First-principles data

Task: estimate the MS1 result for CdMgSTe (R3m, No. 160).
Answer: calculated min. direct gap 0.827 eV

Task: estimate the r2SCAN result for SrCu3Ge4O12 (Im-3) (-1% biaxial strain in the (001) plane).
Answer: net spin moment 0.1 μB/atom

Q: What does LDA give for cubic barium zirconate (Pm-3m, No. 221) (-1% (110) biaxial strain)?
A: The average electron effective mass is 0.48 m₀.

Task: estimate the HSE06 result for CuKRb2Cs2Sb2 (R-3m, No. 166).
Answer: calculated bandgap 1.3 eV

Task: estimate the MACE-MPA-0 (machine-learned potential) result for NiV7 (I4/mmm, No. 139) (remark: without LO-TO splitting).
Answer: top zone-centre optical mode 263 cm-1

Task: estimate the PET-OMAD-S+D3(BJ) (machine-learned potential) result for Cs2HI (P4/mbm) (+0.5% biaxial strain in the (001) plane).
Answer: frequency of the lowest Γ-point optical mode (negative values denote imaginary frequencies) -45.55 cm-1

Task: estimate the r2SCAN result for MgAg2GeSe4 (Ama2).
Answer: formation energy from the elements -0.5 eV per atom

Task: estimate the WC result for AlGdH6 (R-3m, No. 166).
Answer: net spin moment 0.9 μB/atom

Q: What does LDA give for Ga4Ag2YCa (Amm2, No. 38)?
A: The DOS near EF (about ±0.2 eV) is 0.340 states/eV per atom.

Task: estimate the PBEsol result for Ga2MnSbO8 (Cmmm, No. 65) (pressurized to 5 GPa).
Answer: net spin moment 0.2 μB/atom

Q: What does BLYP give for CaSr3Se4 (Pm-3m, No. 221)?
A: The calculated bandgap is 2.4 eV.

Task: estimate the HSEsol result for AlLu3Te6 (R-3, No. 148).
Answer: calculated min. direct gap 1.679 eV

Q: What does WC give for ReKF6 (Fm-3m, No. 225)?
A: The calculated bandgap is 0.0 eV.

Q: What does PBEsol give for lead hafnate (Ima2, No. 46) (shear strain of +1.5% between the [001] and [010] directions)?
A: The average electron effective mass is 0.44 m₀.

Q: What does r2SCAN give for TiHfSr3O7 (I4mm, No. 107)?
A: The a-axis lattice constant is 4.018 Å, the c lattice constant is 20.58 Å, the calculated density is 6.011 g cm⁻³ and the average nearest-neighbour interatomic distance is 2.133 Å.

Q: What does r2SCAN give for Ni3PtNb2 (Pmm2, No. 25)?
A: The DOS near EF (about ±0.2 eV) is 0.671 states/eV per atom.

Q: What does SevenNet-l3i5 (machine-learned potential) give for Ni7Ge3Si (P-6m2, No. 187) (remark: without LO-TO splitting)?
A: The top zone-centre optical mode is 352 cm-1.

Q: What does PET-OMAD-S (machine-learned potential) give for zinc diphosphide (R3m, No. 160) (+1% (11-20) biaxial strain)?
A: The V/N is 16 A^3/atom.
Measurements on unstrained ZnP2 (P43212) find a volume of 19.82 Å³/atom (diffraction).

Task: estimate the r2SCAN result for Ru4IrCo (P3m1) (-1.6% uniaxial strain along [11-20]).
Answer: DOS near EF (about ±0.2 eV) 0.851 states/eV per atom, spin polarization near EF 0.90 % and maximum local spin moment 1.829 Bohr magnetons

Task: estimate the HSE06 result for Fe3Co3Pt2 (Fmmm) (-2.25% biaxial strain in the (010) plane, other dimensions held) (remark: doubtful: the cells may be in different spin or electronic states, so their differences needn't come from the stated change).
Answer: DOS near EF (about ±0.2 eV) 0.375 states/eV per atom, spin polarization near EF -48.65 % and maximum local spin moment 3.284 Bohr magnetons

Q: What does PBEsol give for TaBiSr2O6 (C2/m, No. 12) (lattice parameters set to Ba2BiTaO6 values)?
A: The directionally averaged hole effective mass (harmonic mean) is 0.522 m₀.

Task: estimate the rVV10 result for SnGeSeTe (R3m, No. 160) (+3% uniaxial strain parallel to [0001]).
Answer: V/N 30 A^3/atom

Q: What does LDA give for Os2Lu2O7 pyrochlore?
A: The net spin moment is 0.1 μB/atom.

Task: estimate the optPBE-vdW result for Mo3S2Te4 (P3m1, No. 156) (pressurized to 1.5 GPa).
Answer: V/N 23 A^3/atom